DFT results

Compound & Symmetry & Case & measured & Functional & Remark & Bulk elastic modulus [GPa] \\
\hline
GaInZr2N4 & Cmmm & - & - & PET-OMat-S (machine-learned potential) & - & 178 \\
MoB2 & P63/mmc & - & MoB2 (R-3m): bulk modulus 299 GPa (powder, synchrotron XRD in a diamond anvil cell) & r2SCAN+rVV10 & - & 316 \\
Cs₂SnI₆ double perovskite & - & - & - & MACE-MPA-0+D3(BJ) (machine-learned potential) & - & 12 \\
MgCu2-type ErAl₂ & - & - & - & r2SCAN & - & 83 \\
BaCaFeH6 & F-43m & - & - & SevenNet-0 (machine-learned potential) & - & 39 \\
HgMg₂STe₂ & P3m1 & - & - & PET-OMat-S (machine-learned potential) & - & 38 \\
Pd₃Au₃Sn₂ & P6̄m2 & - & - & MACE-MPA-0 (machine-learned potential) & - & 117 \\
Mo₂SeTe₃ & P6̄m2 & ordered P3m1 structure with 15% unlike-atom pairs & - & LDA & - & 47 \\
CdZnO₂ & R3m & - & - & PBE & - & 126 \\
TiMoCoPt & F4̄3m & - & - & EAM (force field) & not the ground state & 167 \\
SiSn & Pm3̄m & - & - & GFN1-xTB (tight binding) & - & 158 \\
HfZrRe2Si2 & Amm2 & - & - & PET-OMAD-S (machine-learned potential) & - & 211 \\
MnFe₄Ni₅ & P2/m & - & - & MACE-MPA-0 (machine-learned potential) & - & 168 \\
CdZn₄S₃Se₂ & R3m & - & - & PET-MAD-S 1.6 (machine-learned potential) & - & 65 \\
Mg2Si & Fm-3m & - & bulk modulus 55 GPa (Voigt average from measured stiffnesses) & MACE-MPA-0 (machine-learned potential) & - & 50 \\
Sc₂GaAlO₆ & R3 & - & - & SevenNet-l3i5 (machine-learned potential) & - & 188 \\